Compound; Symmetry; System; Functional; Remark; Result; measured
hcp Sc; -; -; LDA; -; mean density of states in a window of roughly ±0.4 eV centred on EF 1.778 states/eV per atom; -
MnCoPdNi; #47; -; SevenNet-l3i5 (machine-learned potential); -; formation energy per atom -0.02 eV atom⁻¹; -
BN; -; two-dimensional crystal; HSE06; doubtful: the step to a band edge, which was taken from another method's bands, may not hold here; conduction band minimum below the vacuum level 0.95 eV; -
BiSbSe3; -; sheet, two layers, turned 180°, Se over Bi; HSE06; -; computed Eg^dir 0.807 eV; -
MgZnSi2O6; #10; 2 + 2 superlattice; PBE; -; formation energy per atom -2.30 eV atom⁻¹; -
MoB2; #194; -; PET-MAD-S 1.6 (machine-learned potential); -; formation energy per atom -0.46 eV atom⁻¹; MoB2 (hexagonal, P6/mmm): formation enthalpy -96.2 kJ/mol (298 K)
BiSbSeTe2; -; sheet, two layers, parallel, Te over Te; r²SCAN+rVV10; -; computed Eg^dir 0.903 eV; -
WSe2; -; two-dimensional crystal, two layers, turned 180°, Se over a hollow; LDA; -; conduction band minimum below the vacuum level 3.87 eV; -
Cd4AsPCl2; Pm; 2 + 2 superlattice; PBE; -; cell volume per atom 30.7 Å3/atom; -
hcp Ir; P63/mmc; -; PBE; -; computed energy band gap 0.00 eV; Ir (Fm-3m): band gap 0 eV (a metal, no gap)
In2SeS; -; sheet, two layers, parallel, Se over S; r²SCAN+rVV10; -; computed energy band gap 1.74 eV; -
TaNbN2; #25; 2 + 2 superlattice; PBE; -; "crystallographic density Dx 11.45 g cm⁻³; mean nearest-neighbor separation 2.226 Å; lattice constant a 2.913 Å; b 2.914 Å; unit-cell edge length c 10.31 Å; average nearest-neighbor distance around Nb (CN = 6) 2.245 Å"; -
HfFeNi; #74; 1 + 1 superlattice; LAK; -; "mean density of states in a window of roughly ±0.4 eV centred on EF 0.813 states/eV per atom; near-EF spin polarization -33.39 %; largest local spin magnetic moment μ_spin 2.624 Bohr magnetons"; -
Pt2SeTe; -; sheet, two layers, parallel, Se over Pt; LDA; -; mean density of states in a window of roughly ±0.2 eV centred on EF 0.570 states/eV per atom; -
ScNbRu2; #225; -; SevenNet-l3i5 (machine-learned potential); -; formation energy per atom -0.54 eV atom⁻¹; -
InBAl2Sb2AsP; #6; 2 + 2 superlattice; PBEsol; -; "average nearest-neighbor distance around P (CN = 4) 2.389 Å; average nearest-neighbor distance around As (CN = 4) 2.466 Å"; -